Task: estimate the DFT (r2SCAN) result for Sc4La3BiO12 (P1, no. 1) (+1% isotropic strain within the (001) plane).
Answer: strain energy per atom 1.921 meV atom⁻¹ and average in-plane stress (tensile positive) 2.271 GPa

Q: What does DFT (r2SCAN) give for ZrIrPtNi (Pmmm, no. 47)?
A: The calculated E_gap is 0.00 eV.

Task: estimate the DFT (PBEsol) result for TiVW2N4 (Amm2, no. 38) (remark: without LO-TO splitting).
Answer: ω_max(Γ) 691 cm⁻¹

Task: estimate the PET-MAD-S 1.6 (machine-learned potential) result for MgCdZn2Te4 (I-4, no. 82).
Answer: formation energy from the elements -0.71 eV atom⁻¹

Task: estimate the DFT-LDA result for stannite-type Cu2ZnSnSe4 (+2% isotropic strain within the (110) plane).
Answer: atomic volume 22.5 Å³/atom
Measurements on unstrained Cu2ZnSnSe4 (I-42m) find a volume of 22.93 Å³/atom (diffraction).

Q: What does DFT (r2SCAN) give for SrSeO4 (I41/a, no. 88) (-2.25% isotropic strain within the (001) plane)?
A: The unit cell dimension a is 5.119 angstrom, the lattice parameter c is 12.44 angstrom, the crystallographic density Dx is 4.700 g/cc, the mean nearest-neighbour distance is 1.793 angstrom, the distance from selenium to the closest atom in its first coordination shell is 1.643 angstrom and the longest Se bond length in the first coordination shell is 1.643 angstrom.
In the lab, unstrained SrSeO4 (orthorhombic) shows a density of 4.25 g/cm³ (298 K).

Task: estimate the DFT (PBEsol) result for CsHSe (P21/m).
Answer: orientationally averaged effective hole mass (harmonic average) 0.848 m_e

Task: estimate the DFT (r2SCAN) result for ZnSiAs2 (R3m) (at 6 GPa).
Answer: atomic volume 20.3 Å³/atom

Task: estimate the DFT-LDA result for BaAgBiS3 (P21/m, no. 11) (remark: doubtful: it includes the strain energy of another functional's geometry).
Answer: formation energy from the elements -1.11 eV atom⁻¹

Q: What does DFT (r2SCAN) give for Hf2S (P63/mmc, no. 194) (+0.75% isotropic strain within the (0001) plane)?
A: The electronic density of states near the Fermi level (within about 0.2 eV) is 0.395 states/eV per atom, the strain energy per atom is 1.543 meV atom⁻¹ and the average in-plane stress (tensile positive) is 1.833 GPa.

Q: What does DFT (PBEsol) give for Sc2SbTe (P-6m2, no. 187)?
A: The electronic density of states near the Fermi level (within about 0.2 eV) is 0.502 states/eV per atom, the average Fermi velocity is 4.267 10⁵ m/s, the GH is 41.37 GPa, the Young's modulus (Voigt–Reuss–Hill average) is 103.8 GPa, the elastic stiffness constant C11 is 105.1 GPa and the elastic stiffness constant C12 is 43.62 GPa.

Task: estimate the DFT (r2SCAN) result for chalcopyrite CuBSe2.
Answer: formation energy from the elements -0.19 eV atom⁻¹